{"compound": "C1b MnAuSb", "method": "PBE", "remark": "not the ground state; without LO-TO splitting", "maximum zone-center phonon frequency (no LO-TO splitting) [cm⁻¹]": 135}
{"compound": "WC-type molybdenum monophosphide", "system": "-1% [11-20] uniaxial strain", "method": "MACE-MPA-0 (machine-learned potential)", "remark": "without LO-TO splitting", "maximum zone-center phonon frequency (no LO-TO splitting) [cm⁻¹]": 229, "experiment": "unstrained MoP (P-6m2): highest zone-centre phonon = 409 cm⁻¹ (single crystal, Raman at room temperature)"}
{"compound": "trigonal B2NP", "space_group": "P3m1", "method": "PBEsol", "remark": "without LO-TO splitting", "maximum zone-center phonon frequency (no LO-TO splitting) [cm⁻¹]": 962}
{"compound": "monoclinic Zr2SiN4", "space_group": "Cc", "method": "SevenNet-0 (machine-learned potential)", "remark": "without LO-TO splitting", "maximum zone-center phonon frequency (no LO-TO splitting) [cm⁻¹]": 830}
{"compound": "hexagonal Al5C3N", "space_group": "P63/mmc", "system": "ε = +2% along [0001], all other strain components zero", "method": "PBEsol", "remark": "without LO-TO splitting", "maximum zone-center phonon frequency (no LO-TO splitting) [cm⁻¹]": 794, "experiment": "unstrained Al5C3N (P63mc): highest zone-centre phonon = 855 cm⁻¹ (powder, Raman backscattering)"}
{"compound": "Al3PAs2", "space_group": "P3m1", "method": "PET-OMAD-S (machine-learned potential)", "remark": "without LO-TO splitting", "maximum zone-center phonon frequency (no LO-TO splitting) [cm⁻¹]": 423}
{"compound": "B2 WMo", "system": "biaxial ε_∥ = +0.75%, (001) plane", "method": "PET-MAD-S 1.6 (machine-learned potential)", "remark": "without LO-TO splitting", "maximum zone-center phonon frequency (no LO-TO splitting) [cm⁻¹]": 177}
{"compound": "hexagonal titanium orthosilicate", "space_group": "P-6m2", "method": "SevenNet-0+D3(BJ) (machine-learned potential)", "remark": "without LO-TO splitting", "maximum zone-center phonon frequency (no LO-TO splitting) [cm⁻¹]": 1192}
{"compound": "cubic MnMg", "space_group": "Pm-3m", "method": "PBEsol", "remark": "not the ground state; without LO-TO splitting", "maximum zone-center phonon frequency (no LO-TO splitting) [cm⁻¹]": 287}
{"compound": "BiInS3", "system": "sheet", "method": "PBEsol", "remark": "without LO-TO splitting", "maximum zone-center phonon frequency (no LO-TO splitting) [cm⁻¹]": 278}
{"compound": "triclinic Ta4O5S5", "space_group": "P-1", "method": "SevenNet-0 (machine-learned potential)", "remark": "without LO-TO splitting", "maximum zone-center phonon frequency (no LO-TO splitting) [cm⁻¹]": 804}
{"compound": "orthorhombic indium(II) selenide", "space_group": "Pnnm", "method": "WC", "remark": "without LO-TO splitting", "maximum zone-center phonon frequency (no LO-TO splitting) [cm⁻¹]": 224, "experiment": "InSe (γ (3R), R3m): highest zone-centre phonon = 225 cm⁻¹ (single crystal, A1 nonpolar mode, Raman scattering)"}
{"compound": "orthorhombic FeIrP", "space_group": "Amm2", "method": "MACE-MPA-0 (machine-learned potential)", "remark": "without LO-TO splitting", "maximum zone-center phonon frequency (no LO-TO splitting) [cm⁻¹]": 409}
{"compound": "1T-titanium(IV) telluride", "method": "PBE+D3(BJ)", "remark": "without LO-TO splitting", "maximum zone-center phonon frequency (no LO-TO splitting) [cm⁻¹]": 282}
{"compound": "orthorhombic silicon dioxide", "space_group": "Fddd", "system": "ε_biax = +1% in the (001) plane, all other strains zero", "method": "PBEsol", "remark": "without LO-TO splitting", "maximum zone-center phonon frequency (no LO-TO splitting) [cm⁻¹]": 1211, "experiment": "unstrained SiO2 (P42/mnm): highest zone-centre phonon = 966.2 cm⁻¹ (Raman)"}
{"compound": "2H-copper(I) gallium oxide", "method": "PET-OMat-S (machine-learned potential)", "remark": "without LO-TO splitting", "maximum zone-center phonon frequency (no LO-TO splitting) [cm⁻¹]": 716, "experiment": "CuGaO2 (rhombohedral delafossite, R-3m): highest zone-centre phonon = 729 cm⁻¹ (Raman spectroscopy)"}
{"compound": "InBr", "space_group": "Cmcm", "system": "on the lattice of InI", "method": "PBEsol", "remark": "without LO-TO splitting", "maximum zone-center phonon frequency (no LO-TO splitting) [cm⁻¹]": 91}
{"compound": "hexagonal CaAgAs", "space_group": "P63/mmc", "method": "MACE-MPA-0 (machine-learned potential)", "remark": "without LO-TO splitting", "maximum zone-center phonon frequency (no LO-TO splitting) [cm⁻¹]": 201}
{"compound": "rhombohedral magnesium tin nitride", "space_group": "R3m", "method": "LDA", "remark": "without LO-TO splitting", "maximum zone-center phonon frequency (no LO-TO splitting) [cm⁻¹]": 678}
{"compound": "cubic perovskite lead metastannate", "system": "lattice parameters set to CaSnO3 values", "method": "PET-OMat-S (machine-learned potential)", "remark": "without LO-TO splitting", "maximum zone-center phonon frequency (no LO-TO splitting) [cm⁻¹]": 700}
{"compound": "rhombohedral Cs3LuCl3Br3", "space_group": "R3m", "method": "PET-OMAD-S (machine-learned potential)", "remark": "without LO-TO splitting", "maximum zone-center phonon frequency (no LO-TO splitting) [cm⁻¹]": 248}
{"compound": "Sr2HfSnO6", "space_group": "I4/m", "system": "-1% uniaxial strain along [110]", "method": "LDA", "remark": "without LO-TO splitting", "maximum zone-center phonon frequency (no LO-TO splitting) [cm⁻¹]": 814}
{"compound": "SiSn", "space_group": "R-3m", "method": "PBE", "remark": "without LO-TO splitting", "maximum zone-center phonon frequency (no LO-TO splitting) [cm⁻¹]": 433}
{"compound": "2H-elemental silver", "method": "RPBE", "remark": "without LO-TO splitting", "maximum zone-center phonon frequency (no LO-TO splitting) [cm⁻¹]": 139}